Calculated properties

When an O(N) center (3-fold site) in N2 S2 Si1 V2 in P-6m2, hexagonal (under -2.4% of biaxial strain in the (0001) plane (on the ordered crystal's own axes), 1 in 8) is calculated with DFT-r2SCAN, the theoretical energy gap between occupied and unoccupied states is 0.000 eV.

We ran optB88-vdW on ZrCuSiAs in P4/nmm and found that its density of states within about 0.2 eV of the Fermi energy is 0.170 states/eV per atom.

Experiment gives undoped BaZr0.5Sn0.5O3 (alloy, Pm-3m) a band gap of 4.2 eV (UV-vis diffuse reflectance at room temperature). We ran B3LYP on a neutral Ba interstitial in Ba2ZrSnO6 in P4/mmm (30-atom cell) and found that its theoretical maximum bandgap in the neighbourhood of the Fermi energy is 2.727 eV and its theoretical energy gap between occupied and unoccupied states is 0.595 eV.

We ran DFT (LDA) on an Au(Pd) center in Pd1 S2 in Pbca, orthorhombic (25% Au) and found that its density of states within about 0.4 eV of the Fermi energy is 0.382 states/eV per atom.